DFT results

| compound | symmetry | system | theory | mean atomic volume [Å^3/atom] | experimental value |
|---|---|---|---|---|---|
| RhRu₅ | #189 | - | GGA-PBEsol | 13.3 | - |
| LaFeGe3 | I4mm | -2.25% biaxial strain in the (001) plane | SevenNet-0 (machine-learned potential) | 18.7 | unstrained LaFeGe3 (I4mm): volume = 19.01 Å³/atom (295 K, diffraction) |
| As₂F₂O₆Zr | #164 | pressurized to 4 GPa | LDA | 11.9 | - |
| K2Li4AsSb | Pmm2 | - | PET-MAD-S 1.6 (machine-learned potential) | 25.1 | - |
| TeTi₃ | #194 | - | GGA-PBEsol | 17.0 | - |
| AlY₂Zn | #38 | - | GGA-PBEsol | 23.2 | - |
| rock-salt BaO | - | under uniaxial strain of +2.4% in the [001] direction | rigid-ion Morse (force field) | 21.2 | - |
| HfTi2 | P-6m2 | - | GGA-PBEsol | 18.1 | - |
| Ba₃P₂Se₈ | #166 | - | SevenNet-0 (machine-learned potential) | 30.5 | - |
| B₂Co₂La | #139 | pressurized to 6 GPa | SG4 | 12.3 | - |
| AgPdY₂ | #123 | - | r²SCAN | 22.6 | - |
| AlGaTi₁₀ | #12 | - | r²SCAN | 16.7 | - |
| PdSe2Br2Cl4 | P-1 | at 6 GPa | rVV10 | 22.6 | - |
| AgGaMgSe₃ | #8 | - | r²SCAN | 25.4 | - |
| HfAu3 | R-3m | - | MACE-MPA-0 (machine-learned potential) | 18.7 | - |
| Ge₂Pd₂Si | #8 | - | GGA-PBEsol | 17.4 | - |
| AgPtW | #129 | - | r²SCAN | 16.0 | - |
| F₆NaRbZn | #149 | - | r²SCAN | 17.5 | - |
| AuLiY | #8 | - | HISS | 20.9 | - |
| HfS₂Se₂Zr | #8 | under uniaxial strain of +3% in the [010] direction | r²SCAN+D3(BJ) | 24.4 | - |
| CdHgSTe | #25 | - | Stillinger-Weber (force field) | 29.0 | - |
| MoNi3 | Pmmm | - | HSE06 | 11.6 | MoNi3 (Pmmn): volume = 11.90 Å³/atom (diffraction) |
| As₃GaIn₅P₃ | #156 | - | r²SCAN | 26.2 | - |
| InAl5As3Bi3 | P3m1 | - | r²SCAN | 28.3 | - |